Calculated properties

Cu2FCl (space group P4/mmm)
functional: PBE+D3(BJ)
mean atomic volume: 14.0 A^3/atom

Au1 In1 Te2 (space group P-6m2, hexagonal), pressurized to 2 GPa
functional: LDA
mean atomic volume: 30.9 A^3/atom

Co1 Ni1 Pd1 Pt1 (space group Pmmm, orthorhombic)
functional: EAM (force field)
mean atomic volume: 12.9 A^3/atom

FeIrPd2 (space group Fm-3m)
functional: PBEsol
mean atomic volume: 14.1 A^3/atom

O6 Sn1 Ti2 (space group C2, monoclinic), (001)-plane biaxial strain: +1%
functional: PBEsol
mean atomic volume: 19.2 A^3/atom

1T-PtSe2, (0001)-plane biaxial strain: +0.8%
functional: optB88-vdW
remark: doubtful: it relaxed to a cell whose proportions differ from the given one's by over 8%
mean atomic volume: 22.1 A^3/atom
experimental value: unstrained PtSe2 (P-3m1): volume 20.18 Å³/atom (diffraction)

AuBi3 (space group P4/mmm), at 4 GPa
functional: WC
mean atomic volume: 28.8 A^3/atom

Ga3 In1 N3 Sb1 (space group P3m1, trigonal), (0001)-plane biaxial strain: +2%
functional: rev-vdW-DF2
mean atomic volume: 16.5 A^3/atom

Al1 Ga1 P1 Sb1 (space group R3m, rhombohedral), (10-10)-plane biaxial strain: -3%
functional: PBE
mean atomic volume: 24.5 A^3/atom

O6 Pb1 Sn1 Sr2 (space group I4/m, tetragonal), pressurized to 6 GPa
functional: PBE
mean atomic volume: 13.9 A^3/atom

NiCo2Ge (space group Fm-3m)
functional: PBEsol
mean atomic volume: 10.9 A^3/atom

Cu1 Nd2 O4 (space group I4/mmm, tetragonal), (001)-plane biaxial strain: -0.75%
functional: PBEsol
mean atomic volume: 12.6 A^3/atom
experimental value: unstrained Cu1 Nd2 O4 (I4/mmm): volume 13.53 Å³/atom (diffraction)

Al1 La1 Si1 (space group I4_1md, tetragonal), (001)-plane biaxial strain: -1.2%
functional: SevenNet-0 (machine-learned potential)
mean atomic volume: 22.6 A^3/atom

O9 Pb3 Sn1 Ti2 (space group P4/mmm, tetragonal)
functional: PBEsol
mean atomic volume: 12.5 A^3/atom

CrZn2Te3 (space group Imm2)
functional: PBE
mean atomic volume: 29.9 A^3/atom

C6 Nb5 (space group P6_3/mcm, hexagonal)
functional: PBE
mean atomic volume: 12.0 A^3/atom

LuYAl2O6 (space group Imm2)
functional: r2SCAN
mean atomic volume: 10.0 A^3/atom

As3 S1 Se2 (space group P-3m1, trigonal), pressurized to 5 GPa
functional: PBE+D3(BJ)
mean atomic volume: 18.7 A^3/atom

C3 Hf2 N3 Zr4 (space group C2/m, monoclinic), (100)-plane biaxial strain: -1.2%
functional: PBE
mean atomic volume: 12.2 A^3/atom

CuAu-I-type Ga2AsSb
functional: PET-OMAD-S+D3(BJ) (machine-learned potential)
mean atomic volume: 24.7 A^3/atom

Ge4 Si3 Sn1 (space group Cm, monoclinic), (001)-plane biaxial strain: +0.8%
functional: LDA
mean atomic volume: 22.3 A^3/atom

Hf2 O8 Ti1 Zr1 (space group I-42m, tetragonal)
functional: PBE
mean atomic volume: 11.2 A^3/atom

Hg2 Se1 Te1 (space group R3m, rhombohedral), uniaxial strain ε = +2% along [0001]
functional: PBE
mean atomic volume: 34.0 A^3/atom

Cl1 Li1 (space group P6_3mc, hexagonal)
functional: r2SCAN
mean atomic volume: 20.4 A^3/atom
experimental value: Cl1 Li1 (Fm-3m): volume 17.00 Å³/atom (diffraction)